r2SCAN+rVV10 predicts that K₃IBrCl (P2₁/m, No. 11) has an electric field gradient Vzz at I of 1.66 ×10²¹ V/m², a η of the EFG at I of 0.05, an unsigned quadrupole coupling constant (QCC) of I of 27.7 MHz, a highest pure quadrupole resonance frequency of iodine of 8.29 MHz, an electric field gradient Vzz at Br of 1.72 ×10²¹ V/m² and a η of the EFG at Br of 0.83.
r2SCAN+rVV10 gives C₄H₅NO₂S₂ (P2₁2₁2₁, No. 19) a V/N of 11 Å³/atom. Experiment gives it a volume of 11.33 Å³/atom (296 K, diffraction).